CdZnGa4O8 in F-43m, at 5 GPa
functional: SevenNet-l3i5 (machine-learned potential)
volume: 11.1 A^3/atom

marshite (copper monoiodide)
functional: DFT (PBEsol)
remark: doubtful
relative permittivity εr (electronic contribution, averaged over directions): 6.659
direction-averaged n(0): 2.580
lab value: electronic permittivity 5.5 (optical dielectric constant), refractive index 2.346 (at 589.3 nm)

CsYAg₈ in C2/m
functional: DFT (PBE)
Ag-site bond distance averaged over the first neighbor shell: 2.916 Å

SiGe₁₅ in P3m1
functional: PBE+D3
calculated VBM–CBM gap: 0.00 eV

GaTaO4 in P1
functional: DFT-LDA
mass per unit volume: 6.274 g cm⁻³
average nearest-neighbor distance ⟨dNN⟩: 1.836 Å
a-axis lattice constant: 5.043 Å
b-axis length: 5.208 Å
length of lattice vector c: 10.89 Å

Mo2S3Se in P3m1
functional: PBE+D3(BJ)
C33: 66.27 GPa
C44: 21.56 GPa
Poisson's ratio νH in the Hill approximation: 0.205

MgCdSe2 in R3m
functional: PET-OMAD-S (machine-learned potential)
volume: 27.1 A^3/atom

La₃TaO₇ in C222₁
functional: DFT (PBEsol)
mass per unit volume: 7.199 g cm⁻³
average nearest-neighbor distance ⟨dNN⟩: 2.152 Å
a-axis lattice constant: 7.663 Å
b-axis length: 10.98 Å
length of lattice vector c: 7.779 Å
La-site bond distance averaged over the first neighbor shell: 2.472 Å

Mg₄As₂Se in P4/mmm
functional: PET-OMat-S (machine-learned potential)
enthalpy of formation: -0.50 eV/atom

BiSbSeTe₂ in P2₁/m, -1.2% uniaxial strain along [100]
functional: PBE+D3(BJ)
d_max from Te to its first coordination shell: 3.072 Å
average transverse strain: 0.388 %

Ag₂ZnC₄N₄S₄ in C2/c
functional: DFT (PBEsol)
remark: doubtful
harmonic average of the effective mass of holes over crystal directions: 3.211 m₀

CsAu₃S₂ in P3̄m1
functional: MACE-MPA-0 (machine-learned potential)
bulk modulus B0: 10 GPa

Ti₂PSn in P6₃/mmc
functional: DFT (PBE)
remark: doubtful: it includes the strain energy of another functional's geometry
enthalpy of formation: -0.79 eV/atom

CSi₂ in Imma
functional: PET-OMAD-S (machine-learned potential)
enthalpy of formation: 0.39 eV/atom

rocksalt vanadium(IV) carbide
functional: DFT-LDA
bulk modulus B0: 346 GPa

Li₂CrSe₂ in P4̄m2
functional: WC
remark: without LO-TO splitting
ω_max(Γ): 412 1/cm

MgLa₆Al in P4/mmm
functional: PW91
density of states within about 0.2 eV of the Fermi energy: 1.287 states/eV per atom

B2 MgAg in Pm3̄m
functional: r2SCAN meta-GGA
density of states within about 0.2 eV of the Fermi energy: 0.269 states/eV per atom
Fermi velocity averaged over the Fermi surface: 13.24 10⁵ m/s

tetragonal zircon BiVO4 in I41/amd, -1.2% uniaxial strain along [110]
functional: DFT-LDA
CBM effective mass: 1.08 m₀

Pb₄Bi₂S₅Te₂ in R3̄m
functional: r²SCAN+rVV10
mass per unit volume: 7.456 g cm⁻³
average nearest-neighbor distance ⟨dNN⟩: 2.987 Å
a-axis lattice constant: 4.229 Å
length of lattice vector c: 71.72 Å
average of the 6 shortest interatomic distances from the Bi site: 3.018 Å

Hf₂ZrTiO₈ in Pm, -1.2% uniaxial strain along [001]
functional: DFT (PBEsol)
a-axis lattice constant: 5.731 Å
b-axis length: 3.399 Å
length of lattice vector c: 7.194 Å
mass per unit volume: 7.854 g cm⁻³
average nearest-neighbor distance ⟨dNN⟩: 2.016 Å
shortest bond length from Zr to its first coordination sphere: 2.023 Å

Cu₂AsCl in P3m1
functional: DFT (PBEsol)
density of states within about 0.2 eV of the Fermi energy: 0.258 states/eV per atom
Fermi velocity averaged over the Fermi surface: 6.263 10⁵ m/s

GeSi₂ in P3̄m1, +2.4% uniaxial strain along [1-100]
functional: rSCAN
calculated smallest direct gap: 1.208 eV

CsCl in Fm-3m, on the lattice of RbCl
functional: PBE+D3(BJ)
total (electronic + ionic) dielectric constant: 4.6
lab value: unstrained CsCl (Pm-3m): static permittivity 7.2 (infrared reflectivity oscillator fit)